First-principles data

According to SevenNet-0 (machine-learned potential), Pb₂ZrSnO₆ [#123] (remark: without LO-TO splitting) has a top optical phonon of 717 cm-1.
According to DFT-PBEsol, Ag₃Au₃Sn₂ [#166] has a volume of 18.6 Å³/atom.
At the rev-vdW-DF2 level, MgPb₃O₄ [#99] shows a calculated smallest direct gap of 1.945 eV.
According to DFT-PBE, NbV₂In [#40] has a density of states within about 0.2 eV of the Fermi level of 1.296 states/eV per atom.
At the DFT-PBE level, a nanosheet of BiSbSe₃ (uniaxial Δa/a0 = +2%, with a the shortest lattice vector) shows a mean distance to the nearest neighbour of 2.879 Å, a height between the outermost atoms of 6.920 Å, a shortest distance from Bi to its first shell of neighbours of 2.866 Å, a longest distance from Bi to its first shell of neighbours of 3.107 Å and a transverse strain in the plane of -0.523 %.
According to MACE-MPA-0 (machine-learned potential), Pb2ZrTiO6 [P4/mmm] (remark: without LO-TO splitting) has a top optical phonon of 749 cm-1.
According to DFT-PBE, MgLa₂TiO₆ [#14] (-3% isotropic strain within the (001) plane) has a lattice constant a of 5.412 Å, a lattice constant b of 5.483 Å, a lattice constant c of 9.755 Å, a density of 6.140 g/cm³, a mean distance to the nearest neighbour of 2.048 Å and a shortest distance from Ti to its first shell of neighbours of 1.938 Å. In the lab, MgLa2TiO6 (P21/c) shows a = 5.564 Å (powder XRD, on the paper's own axes).
At the vdW-DF-C09 level, CuBiBr₂I₂ [#10] (under 4.5 GPa) shows a calculated band gap of 0.48 eV.
At the PBE+U level, ordered K₁.₅Na₀.₅MnF₄ [#164] shows a lattice constant a of 6.153 Å and a lattice constant c of 7.774 Å.
According to rSCAN, rock-salt SrSe [Fm-3m] has a calculated band gap of 2.65 eV. When it is measured, the band gap is 3.81 eV (NaCl structure, 2 K, indirect, X-Gamma).
At the rev-vdW-DF2 level, GeSc₄Te₇ [#164] shows a density of 5.434 g/cm³, a mean distance to the nearest neighbour of 2.888 Å, a lattice constant a of 4.128 Å, a lattice constant c of 23.72 Å and a mean distance from the Sc site to its 6 nearest neighbours of 2.942 Å.
According to MACE-MPA-0 (machine-learned potential), Ca₂BiNbO₆ [#87] (remark: without LO-TO splitting) has a top optical phonon of 753 cm-1.
According to RPBE, magnesium peroxide [#136] has a density of states within about 0.2 eV of the Fermi level of 1.742 states/eV per atom and an energy relative to the Pa-3 structure of 800.6 meV/atom.
According to PET-OMAD-S+D3(BJ) (machine-learned potential), NbOCl3 [P42/mnm] (-2.4% biaxial strain in the (001) plane) has an energy relative to the unstrained cell of 2.743 meV/atom and a mean in-plane stress, positive in tension of -1.001 GPa.
At the DFT (LDA) level, LiICl₂ [#166] shows a mean electron mass of 1.17 m_e.
According to DFT-PBE, Sc3AlN4 [Pm-3m] has a density of 4.144 g/cm³, a mean distance to the nearest neighbour of 2.218 Å, a lattice constant a of 4.436 Å and a mean distance from the Al site to its 6 nearest neighbours of 2.218 Å.
According to DFT-PBE, lanthanum phosphate [#63] has a volume of 12.1 Å³/atom. In the lab, LaPO4 (P21/c) shows a volume of 12.79 Å³/atom (diffraction).
According to rigid-ion Morse (force field), GeSi2O6 [C222] (-2% uniaxial strain along [001]) has a volume of 14.8 Å³/atom.
According to SevenNet-l3i5 (machine-learned potential), ordered CuCd₀.₅Zn₀.₅O₂ [#123] has a shear modulus (Hill average) of 47.64 GPa, a Young's modulus (Hill average) of 130.0 GPa, an elastic constant C11 of 198.9 GPa, an elastic constant C12 of 140.8 GPa, an elastic constant C13 of 130.8 GPa and an elastic constant C33 of 233.2 GPa.
At the PET-OMAD-S (machine-learned potential) level, NbAg [Pmma] shows a volume of 17.0 Å³/atom.
At the DFT-r2SCAN level, ScAu₂FeO₄ [#12] shows a net moment of 0.00 μB/atom.
According to MACE-MPA-0 (machine-learned potential), RuRhAl₂ [#123] (uniaxially strained by -1% along [110]) has a lowest optical phonon at the zone centre (negative if imaginary) of 135.1 cm⁻¹.
At the DFT (LDA) level, CuAu-ordered Al₀.₅Ga₀.₅N shows a volume of 10.7 Å³/atom.
According to AM05, Fe₄CoPd₅ [#123] has a net moment of 1.52 μB/atom.